When LuSbO4 (P2/c) is calculated with HSE06, the calculated Eg is 4.17 eV.

We ran DSH on As1 Br4 Sb3 Te4 (Cm, monoclinic) and found that its calculated Eg is 1.17 eV.

When elemental silicon-III (-1.2% uniaxial strain along [111]) is calculated with r2SCAN, the calculated Eg is 0.00 eV. In experiments on unstrained Si (Ia-3), the band gap is 0.03 eV (far-infrared transmission).

We ran optB88-vdW on Co1 Mn1 Ni4 (Pmm2, orthorhombic) and found that its calculated Eg is 0.00 eV.